* Ba4CaTe5 (I4/mmm), +0.8% biaxial strain in the (110) plane: r2SCAN meta-GGA lowest ω_opt(Γ) (< 0 if imaginary) 27.02 1/cm
* B3 AlP, +2.4% uniaxial strain along [111]: DFT (PBEsol) lowest ω_opt(Γ) (< 0 if imaginary) 421.3 1/cm, average ε∞ 8.365, orientationally averaged refractive index in the long-wavelength limit 2.892, refractive index difference ne − no 0.034; vs experimental value: unstrained AlP (F-43m): electronic permittivity 7.54; unstrained AlP (zincblende, F-43m): refractive index 3 (300 K)
* P2OS2 (Cmc21, no. 36), on the lattice of As2OS2: MACE-MPA-0+D3(BJ) (machine-learned potential) lowest ω_opt(Γ) (< 0 if imaginary) -29.35 1/cm
* ordered GaP0.6Sb0.4 (I-4m2, no. 119): PET-OMat-S (machine-learned potential) lowest ω_opt(Γ) (< 0 if imaginary) 45.94 1/cm, mean κ_lat (T = 300 K) 11.86 W m-1 K-1, in-plane (⊥ c) lattice thermal conductivity at room temperature 14.27 W m-1 K-1, mean phonon thermal conductivity κph at room temperature, excluding phonon-isotope scattering 12.07 W m-1 K-1
* TiZrPtSe6 (P312, no. 149): vdW-DF2 lowest ω_opt(Γ) (< 0 if imaginary) -38.58 1/cm
* LaPtGe2Si (I4mm, no. 107): MACE-MPA-0 (machine-learned potential) lowest ω_opt(Γ) (< 0 if imaginary) 76.22 1/cm
* Sr2TeF2 (I4/mmm, no. 139): PET-MAD-S 1.6 (machine-learned potential) lowest ω_opt(Γ) (< 0 if imaginary) 92.79 1/cm, mean κ_lat (T = 300 K) 5.520 W m-1 K-1, in-plane (⊥ c) lattice thermal conductivity at room temperature 6.475 W m-1 K-1, phonon thermal conductivity along the c-axis at room temperature 3.609 W m-1 K-1, mean phonon thermal conductivity κph at room temperature, excluding phonon-isotope scattering 5.612 W m-1 K-1
* AlB2As3 (I-4m2, no. 119), at 10 GPa: DFT (PBEsol) lowest ω_opt(Γ) (< 0 if imaginary) 83.71 1/cm